Computed values

rhombohedral NaCa$_2$CuS$_3$ (No. 160); DFT-HSE06; calculated least direct gap: 2.52 eV
MgZnGe2As4 (I-4); DFT-HSE06; calculated least direct gap: 1.22 eV
Fe2ScMoO6 (R3); r2SCAN+U; calculated least direct gap: 1.74 eV
rhombohedral NiOs$_2$O$_6$ (No. 146); r2SCAN+U; calculated least direct gap: 0.86 eV
monoclinic Ni$_2$InAlO$_5$ (No. 12); DFT-HSE06; calculated least direct gap: 2.81 eV; density: 6.02 g/cm³
trigonal BaOs$_2$O$_6$ (No. 162); DFT-HSE06; calculated least direct gap: 2.34 eV
PbNd2Si2Se8 (Cc); DFT-HSE06 (remark: 4f levels left out); calculated least direct gap: 2.63 eV; calculated band gap with spin-orbit coupling: 2.22 eV
rhombohedral rubidium beryllium borate fluoride (RbBe$_2$(BO$_3$)F$_2$) (No. 155); DFT-HSE06; calculated least direct gap: 7.95 eV; vs experiment: optical gap = 8.18 eV (UV absorption edge)